First-principles data

Q: What does PET-OMAD-S (machine-learned potential) give for ordered Al0.75In0.25P [No. 215] (under uniaxial strain of -1% in the [001] direction) (remark: without LO-TO splitting)?
A: The top zone-centre optical mode is 422 cm-1.

Q: What does DFT-LDA give for Cd2SnSiO6 [Fm-3m] (remark: doubtful: it includes the strain energy of another functional's geometry)?
A: The E_f is -1.82 eV atom⁻¹.

Q: What does GGA-PBE give for Co12MoNb3 [No. 123] ((001)-plane biaxial strain: +2%, cell clamped out of plane) (remark: doubtful)?
A: The strain energy Es is 14.77 meV atom⁻¹.

Q: What does GLLB-SC give for Si2GeO6 [No. 21] ((001)-plane biaxial strain: +2%)?
A: The calculated E_gap is 8.04 eV.

Q: What does GGA-PBE give for Li2TaNbO6 [Fm-3m] (remark: doubtful)?
A: The harmonic average of the effective mass of holes over crystal directions is 1.657 m₀.

Task: estimate the GGA-PBEsol result for cubic trilithium bismuthide.
Answer: calculated minimum vertical band gap 0.948 eV

Q: What does PBE+D3(BJ) give for PtVSSe3 [No. 156] ((0001)-plane biaxial strain: -0.8%)?
A: The density of states within about 0.2 eV of the Fermi energy is 0.376 states/eV per atom, the electron spin polarization in an energy window around EF is 68.16 %, the largest atomic spin magnetic moment is 1.239 μB, the strain energy Es is 1.150 meV atom⁻¹ and the average of the two in-plane principal stresses (tension taken as positive) is -1.160 GPa.

Task: estimate the HSE06@PBE result for MoZrHf2O8 [No. 38].
Answer: largest atomic spin magnetic moment 1.659 μB

Task: estimate the PBE+D3(BJ) result for ordered NbWS0.5Se3.5 [No. 156].
Answer: V/N 20.2 Å3/atom

Q: What does MACE-MPA-0 (machine-learned potential) give for Mo3Ta [No. 10]?
A: The E_f is -0.09 eV atom⁻¹.

Task: estimate the GGA-PBEsol result for Cu2SnWO6 [R-3].
Answer: average electron effective mass 0.90 m₀

Task: estimate the GGA-PBEsol result for InSc2Y2N5 [No. 8].
Answer: lattice constant a 10.40 Å, lattice parameter b 4.685 Å, c-axis length 7.374 Å, mass density 5.887 g/cm3, avg. NN distance rNN 2.266 Å and lattice angle β of the conventional cell 134.7 °

Q: What does MACE-MPA-0 (machine-learned potential) give for ordered In0.5Ga0.5Se0.25Te0.75 [No. 25] (under +1.5% shear between [001] and [100])?
A: The strain energy Es is 0.508 meV atom⁻¹ and the σ_shear is 0.397 GPa.

Task: estimate the rSCAN result for Ga4Mn [No. 229] (remark: doubtful).
Answer: density of states within about 0.4 eV of the Fermi energy 0.239 states/eV per atom

Q: What does GGA-PBE give for ZrRbCsCl6 [No. 216] (under uniaxial strain of -1.6% in the [110] direction)?
A: The V/N is 32.9 Å3/atom.

Q: What does optB88-vdW give for wurtzite GeC [P63mc] (started as wurtzite)?
A: The V/N is 12.5 Å3/atom.

Q: What does r²SCAN give for Al3As2Sb [No. 10]?
A: The mass density is 4.872 g/cm3, the avg. NN distance rNN is 2.667 Å, the lattice constant a is 6.616 Å, the lattice parameter b is 3.794 Å, the c-axis length is 9.575 Å and the lattice angle β of the conventional cell is 90.02 °.

Q: What does GFN1-xTB (tight binding) give for SiC3 [No. 115] ((001)-plane biaxial strain: +1.5%)?
A: The strain energy Es is 6.026 meV atom⁻¹ and the average of the two in-plane principal stresses (tension taken as positive) is 7.652 GPa.

Task: estimate the DFT-LDA result for antifluorite Li2Se [Fm-3m].
Answer: harmonic average of the effective mass of holes over crystal directions 0.563 m₀

Q: What does GGA-PBE give for Y2SbTe2S [P-3m1]?
A: The E_f is -1.04 eV atom⁻¹.

Q: What does PET-OMat-S (machine-learned potential) give for ordered In0.5Ga0.5P0.5As0.5 [No. 25]?
A: The V/N is 25.1 Å3/atom.

When SrHfO3 (perovskite) is measured, the density is 7.74 g/cm³ (from unit-cell volume).
Task: estimate the GGA-PBEsol result for tetragonal perovskite strontium hafnium oxide.
Answer: lattice constant a 5.708 Å, c-axis length 8.250 Å, mass density 7.763 g/cm3, avg. NN distance rNN 2.170 Å and minimum pair distance r_min around Hf sites 2.063 Å

When NbP (I41md) at ambient pressure is measured, a = 3.331, c = 11.365 Å. When NbP (tetragonal, I41md) at ambient pressure is measured, the density is 6.54 g/cm³ (theoretical density).
Task: estimate the GGA-PBEsol result for niobium monophosphide [No. 109] (under an applied pressure of 4 GPa).
Answer: lattice constant a 3.302 Å, c-axis length 11.19 Å, mass density 6.745 g/cm3, avg. NN distance rNN 2.502 Å, d_min(P–first shell) 2.502 Å and longest P bond length in the first coordination shell 2.508 Å

Task: estimate the DFT-LDA result for ordered In0.125Ga0.875P [No. 156] ((0001)-plane biaxial strain: +3%, cell clamped out of plane).
Answer: avg. NN distance rNN 2.377 Å, d_min(P–first shell) 2.355 Å and longest P bond length in the first coordination shell 2.545 Å

Q: What does r2SCAN+D3(BJ) give for ordered WS0.75SeTe0.25 [No. 156] (under an applied pressure of 1 GPa)?
A: The V/N is 19.7 Å3/atom.

Measurements on Al2Ca (Fd-3m) find a formation enthalpy of -100 kJ/mol, or -0.346 eV/atom.
Q: What does GGA-PBE give for cubic Laves phase Al2Ca?
A: The E_f is -0.33 eV atom⁻¹.

Task: estimate the PET-OMAD-S (machine-learned potential) result for Hf3Si3N8 [R-3m].
Answer: E_f -1.21 eV atom⁻¹

Task: estimate the PBE+U result for CrCoBaF7 [No. 15].
Answer: largest atomic spin magnetic moment 2.900 μB

Q: What does GGA-PBE give for alpha-Zr [P63/mmc] (+3% biaxial strain in the (10-10) plane)?
A: The lowest zone-center optical phonon frequency (negative if imaginary) is 69.56 cm-1.

When unstrained Tl2CdSnTe4 (I-42m) is measured, a = 8.425 Å.
Task: estimate the GGA-PBE result for Tl2CdSnTe4 [I-42m] (+0.75% uniaxial strain along [110]).
Answer: lattice constant a 8.714 Å, c-axis length 7.301 Å, mass density 6.891 g/cm3, avg. NN distance rNN 3.034 Å, d_min(Tl–first shell) 3.647 Å and longest Tl bond length in the first coordination shell 3.737 Å

Task: estimate the revPBE result for NbBiLi2O6 [No. 38].
Answer: calculated E_gap 0.43 eV

Q: What does GGA-PBE give for a 2D sheet of Hf3S5Te (biaxial strain ε∥ = +6%)?
A: The strain energy Es is 66.32 meV atom⁻¹ and the avg. in-plane σ2D (tension > 0) is 4.071 N/m.